[PBE+D3(BJ)] tetradymite-type Bi2Se2Te: computed direct gap E_g,dir = 0.517 eV [lab value: Bi2Se2Te (alloy, R-3m): band gap = 0.25 eV (ARPES at 10-80 K)]
[LDA] HfZrCl8 (P2, monoclinic): compression modulus = 20 GPa